First-principles data

With r2SCAN+rVV10, we obtain for NiMnSb2 [P-3m1] a maximum local magnetic moment of 3.79 Bohr magnetons, a magnetic polarization J of 0.00 T, an abs((N_↑ − N_↓)/(N_↑ + N_↓)) at EF of 0.0 % and a ferromagnetic stabilization energy relative to the lowest competing magnetic order of -43 meV per magnetic atom.

With r²SCAN, we obtain for Co2WAl [Fm-3m] a maximum local magnetic moment of 1.37 Bohr magnetons, a magnetic polarization J of 0.68 T, an abs((N_↑ − N_↓)/(N_↑ + N_↓)) at EF of 88 % and a ferromagnetic stabilization energy relative to the lowest competing magnetic order of 101 meV per magnetic atom.

With r2SCAN+U, we obtain for FeCuF5 [P-1] a maximum local magnetic moment of 4.05 Bohr magnetons, a magnetic polarization J of 0.00 T and a ferromagnetic stabilization energy relative to the lowest competing magnetic order of -28 meV per magnetic atom.

With r²SCAN, we obtain for CoGe [Pnma] a maximum local magnetic moment of 1.02 Bohr magnetons, a magnetic polarization J of 0.00 T and a ferromagnetic stabilization energy relative to the lowest competing magnetic order of -54.6 meV per magnetic atom.

With r²SCAN, we obtain for NiInGaS4 [P3m1] (remark: the magnetic order is undecided) a maximum local magnetic moment of 1.44 Bohr magnetons, a magnetic polarization J of 0.00 T and a ferromagnetic stabilization energy relative to the lowest competing magnetic order of -1 meV per magnetic atom.

With r²SCAN, we obtain for Ce2Ni2Sn7As9 [P-3m1] (remark: the magnetic order is undecided) a maximum local magnetic moment of 0.67 Bohr magnetons, a magnetic polarization J of 0.03 T and an abs((N_↑ − N_↓)/(N_↑ + N_↓)) at EF of 35 %.

With r2SCAN+U, we obtain for VRuO2F6 [Pc] a maximum local magnetic moment of 1.22 Bohr magnetons, a magnetic polarization J of 0.00 T and a ferromagnetic stabilization energy relative to the lowest competing magnetic order of -287.5 meV per magnetic atom.

Calculations on K2MnO2 [Immm] with r²SCAN yield a maximum local magnetic moment of 2.61 Bohr magnetons, a magnetic polarization J of 0.00 T and a ferromagnetic stabilization energy relative to the lowest competing magnetic order of -40 meV per magnetic atom.

Calculations on NaUS2 [R-3m] with PBE yield a maximum local magnetic moment of 2.31 Bohr magnetons, a magnetic polarization J of 0.00 T, an abs((N_↑ − N_↓)/(N_↑ + N_↓)) at EF of 0.0 % and a ferromagnetic stabilization energy relative to the lowest competing magnetic order of -3 meV per magnetic atom.

Calculations on Nd2FeO5 [C2] with r2SCAN+U (remark: 4f moments left out) yield a maximum local magnetic moment of 3.93 Bohr magnetons, a magnetic polarization J of 0.00 T and a ferromagnetic stabilization energy relative to the lowest competing magnetic order of -28 meV per magnetic atom.

With r²SCAN, we obtain for Mn3Ba2As4 [P21/m] a maximum local magnetic moment of 3.96 Bohr magnetons, a magnetic polarization J of 0.00 T and a ferromagnetic stabilization energy relative to the lowest competing magnetic order of -434 meV per magnetic atom.

Calculations on PdPt2RhO6 [Cmmm] with r²SCAN yield a maximum local magnetic moment of 0.68 Bohr magnetons, a magnetic polarization J of 0.00 T and a ferromagnetic stabilization energy relative to the lowest competing magnetic order of -14 meV per magnetic atom.

Calculations on Ni2K3Cl2F5 [I4/mmm] with r2SCAN+U yield a maximum local magnetic moment of 1.72 Bohr magnetons, a magnetic polarization J of 0.00 T and a ferromagnetic stabilization energy relative to the lowest competing magnetic order of -53 meV per magnetic atom.

With r2SCAN+rVV10, we obtain for MoNb2TaS8 [Cm] a maximum local magnetic moment of 0.23 Bohr magnetons, a magnetic polarization J of 0.05 T, an abs((N_↑ − N_↓)/(N_↑ + N_↓)) at EF of 24 % and a ferromagnetic stabilization energy relative to the lowest competing magnetic order of 0.0 meV per magnetic atom.

With r²SCAN, we obtain for FeNa2O3 [C2/m] a maximum local magnetic moment of 2.96 Bohr magnetons, a magnetic polarization J of 0.00 T and a ferromagnetic stabilization energy relative to the lowest competing magnetic order of -125.6 meV per magnetic atom.

With HSE06, we obtain for VO [P63/mmc] a maximum local magnetic moment of 2.10 Bohr magnetons, a magnetic polarization J of 0.00 T and a ferromagnetic stabilization energy relative to the lowest competing magnetic order of -641 meV per magnetic atom.

With r²SCAN, we obtain for Na2Ti3Cl8 [R-3m] a maximum local magnetic moment of 1.50 Bohr magnetons, a magnetic polarization J of 0.00 T and a ferromagnetic stabilization energy relative to the lowest competing magnetic order of -28 meV per magnetic atom.

With r2SCAN+U, we obtain for CrAs2O7 [P21/c] a maximum local magnetic moment of 1.71 Bohr magnetons, a magnetic polarization J of 0.15 T and a ferromagnetic stabilization energy relative to the lowest competing magnetic order of 3 meV per magnetic atom.

With rev-vdW-DF2, we obtain for MoSrCl4 [P4/mmm] a maximum local magnetic moment of 0.36 Bohr magnetons, a magnetic polarization J of 0.00 T and a ferromagnetic stabilization energy relative to the lowest competing magnetic order of -5.7 meV per magnetic atom.

With r²SCAN, we obtain for V2CN [R-3m] a maximum local magnetic moment of 0.43 Bohr magnetons, a magnetic polarization J of 0.00 T, an abs((N_↑ − N_↓)/(N_↑ + N_↓)) at EF of 0.0 % and a ferromagnetic stabilization energy relative to the lowest competing magnetic order of -4 meV per magnetic atom.

In experiments on VLi2SiO5 (P4/nmm), the ordered moment is 0.63 μB (for V, 1.44 K, neutron powder diffraction). Calculations on VLi2SiO5 [P4/nmm] with r2SCAN+U yield a maximum local magnetic moment of 0.71 Bohr magnetons, a magnetic polarization J of 0.00 T and a ferromagnetic stabilization energy relative to the lowest competing magnetic order of -1 meV per magnetic atom.

With r²SCAN, we obtain for Mo2MnO4 [P2] a maximum local magnetic moment of 3.88 Bohr magnetons, a magnetic polarization J of 0.00 T and a ferromagnetic stabilization energy relative to the lowest competing magnetic order of -416 meV per magnetic atom.

Measurements on Fe2MnO4 (Fd-3m) find a saturation magnetisation of 0.515 T (298 K). Measurements on Fe2MnO4 (spinel, Fd-3m) find an ordered moment of 4.6 μB (powder, for Mn, 4.2 K, mean over tetrahedral A site, about 81% Mn, rest Fe, neutron diffraction). With r2SCAN+U, we obtain for Fe2MnO4 [Imma] a maximum local magnetic moment of 4.09 Bohr magnetons, a magnetic polarization J of 0.76 T and a ferromagnetic stabilization energy relative to the lowest competing magnetic order of -282 meV per magnetic atom.

With r²SCAN, we obtain for CoFe2Ti3As3 [Amm2] a maximum local magnetic moment of 2.23 Bohr magnetons, a magnetic polarization J of 0.00 T, an abs((N_↑ − N_↓)/(N_↑ + N_↓)) at EF of 0.0 % and a ferromagnetic stabilization energy relative to the lowest competing magnetic order of -42 meV per magnetic atom.